## K3Nb2AsSe11 (#9)
GGA-PBEsol results
a-axis length: 14.830 Å
cell length b: 12.930 Å
cell length c: 9.762 Å
angle β between lattice vectors a and c: 99.45 deg

## cubic CaZrO3 (Pm-3m)
optB86b-vdW results
a-axis length: 4.114 Å
lab value: a = 4.02 Å (diffraction)

## orthorhombic GdAlO3
r2SCAN meta-GGA results
a-axis length: 5.307 Å
cell length b: 7.444 Å
cell length c: 5.247 Å
lab value: a = 5.29, b = 7.44, c = 5.25 Å (powder XRD, on the paper's own axes)

## 3R-CuFeO2
RPBE results
a-axis length: 3.104 Å
cell length c: 17.320 Å
lab value: a = 3.034, c = 17.166 Å (diffraction)

## SrSn2Se4 (#43)
rev-vdW-DF2 results
remark: it relaxed far from the starting structure
a-axis length: 21.080 Å
cell length b: 21.240 Å
cell length c: 14.966 Å
lab value: a = 21.892, b = 21.893, c = 13.547 Å (293 K, diffraction, on the paper's own axes)

## Co2FeSi (#225)
BLYP results
a-axis length: 5.708 Å
lab value: a = 5.64 Å (298 K)

## Cs2SO4 (Pnma)
GGA-PBE results
a-axis length: 8.482 Å
cell length c: 11.183 Å
lab value: a = 6.26 Å (oP28, on the paper's own axes)

## C15 ZrCo2
LAK results
a-axis length: 7.130 Å
lab value: a = 6.951 Å (MgCu2 type (C15))

## CsGeB3O7 (#33)
LAK results
a-axis length: 9.624 Å
cell length b: 9.798 Å
cell length c: 7.044 Å
lab value: a = 9.542, b = 9.823, c = 7.009 Å (293 K, diffraction, on the paper's own axes)

## pseudobrookite-type MgTi2O5
revPBE results
a-axis length: 3.766 Å
cell length b: 9.881 Å
cell length c: 10.208 Å
lab value: a = 3.745, b = 9.728, c = 9.99 Å (diffraction, on the paper's own axes)

## CaSiN2 (Pbca)
r2SCAN+rVV10 results
a-axis length: 5.101 Å
cell length b: 10.159 Å
cell length c: 14.790 Å
lab value: a = 5.123, b = 10.207, c = 14.823 Å (150 K, X-ray diffraction, on the paper's own axes)

## Tl3AsS4 (Pnma)
SCAN results
a-axis length: 9.008 Å
cell length b: 10.914 Å
cell length c: 9.169 Å
lab value: a = 8.894, b = 10.855, c = 9.079 Å (diffraction, on the paper's own axes)